Pd substituting for Cu in stannite Cu2HgGeS4 in I-42m (1 in 8) was studied in r²SCAN, where its computed gap between the highest occupied and lowest unoccupied levels equals 0.000 eV.

Phosphorus replacing nitrogen in antiperovskite Sc3InN in Pm-3m (on 1 of 8 sublattice sites) was studied in vdW-DF3-opt2, where its N(E) within ~0.4 eV of EF equals 0.481 states/eV per atom.

A film with its surfaces parallel to the (100) planes of Hf4Ru3Ir (roughly 11 Å in thickness, a {110} face of the cubic parent, outermost ruthenium substituted with iron) was studied in mBEEF, where its total magnetic moment per atom equals 0.14 μ_B/atom.

Within PBEsol, IrAl2 in P-62m is found to have a B0 of 183 GPa.

Within PBEsol, Rb2HgGeSe4 in I-42m is found to have a θD from elastic constants of 146.2 K.

Within r2SCAN+SOC, cadmium replacing silver in TiMo5IrAg in Pmm2 (on 1 of 4 sublattice sites) is found to have a substitution energy of -0.16 eV.

The (110) surface of Ba4CaAg in P4/mmm (5.8 Å film) was studied in PBEsol, where its surface energy per unit area equals 0.38 J m-2.

an InAl2N3(010) slab in Cc (t_film = 14.6 Å) was studied in PBEsol, where its ionization energy equals 5.31 eV.

Within HISS, a strontium peroxide(010) slab in C2/c (t_film = 3.8 Å) is found to have an ionization energy of 6.23 eV.

Arsenic replacing niobium (site 1 of 2) in niobium diselenide in P6_3/mmc (on 1 of 12 sublattice sites) was studied in r2SCAN+D3(BJ), where its substitution energy equals 3.43 eV.

A neutral missing oxygen atom (next to 1 O) in Ag6TeO8 in R-3 (30-atom host supercell, chemical potentials taken from the elemental phases) was studied in r²SCAN, where its defect formation enthalpy ΔHf equals 0.05 eV.

Sc2Ni2Se7 in Fd-3m was studied in HSE06, where its computed band gap equals 0.00 eV.

Within PBEsol, Ti2MoAu in Fm-3m is found to have a computed band gap of 0.00 eV.

Pt3B2 in R-3c was studied in r²SCAN, where its unit-cell parameter a equals 5.910 Å, its unit-cell parameter c equals 12.18 Å, its density ρ equals 16.41 g/cm³, its mean nearest-neighbour distance equals 2.160 Å and its shortest interatomic distance equals 2.160 Å.

an ordered PbSe0.5Te0.5(010) slab in Pmn2_1 (t_film = 12.6 Å) was studied in PBEsol, where its ionization energy equals 4.43 eV.

A neutral missing yttrium atom in YFeGe2 in R-3m (32-atom host supercell, chemical potentials taken from the elemental phases) was studied in HSE06 (remark: not the ground state; doubtful: it includes the strain energy of another functional's geometry), where its defect formation enthalpy ΔHf equals 2.33 eV.

Within HISS, Ta4GaAlC2 in P-6m2 is found to have a computed band gap of 0.00 eV.

Within r2SCAN+SOC, A15 V3Au is found to have a N(E) within ~0.4 eV of EF of 1.334 states/eV per atom.

Nitrogen replacing oxygen (site 1 of 4) in BaCaSn2O6 in Pmn2_1 (on 1 of 24 sublattice sites) was studied in r²SCAN, where its computed gap between the highest occupied and lowest unoccupied levels equals 1.397 eV.

titanium monoantimonide in P2_13 was studied in vdW-DF-C09 (remark: doubtful: it includes the strain energy of another functional's geometry), where its formation energy equals -0.52 eV per atom. In the lab, TiSb (P63/mmc) shows a formation enthalpy of -126.6 kJ/mol (powder, 298 K, high-temperature direct synthesis calorimetry).

Sc6Sb2P in P-62m was studied in r2SCAN+D3(BJ)-ATM, where its formation energy equals -1.02 eV per atom.

a CoNiCu3(11-20) slab in R3m (t_film = 7.4 Å) was studied in HSE06, where its N(E) within ~0.2 eV of EF equals 0.284 states/eV per atom, its near-EF spin polarization equals 9.46 % and its largest local spin magnetic moment μ_spin equals 2.139 μB.

A neutral missing scandium atom in ScHfZr2N4 in P2/m (32-atom supercell) was studied in HSE06, where its N(E) within ~0.4 eV of EF equals 0.215 states/eV per atom.

Within PBEsol, tantalum replacing titanium in LiNbO3-type zinc metatitanate (on 1 of 14 sublattice sites) is found to have a substitution energy of 1.37 eV.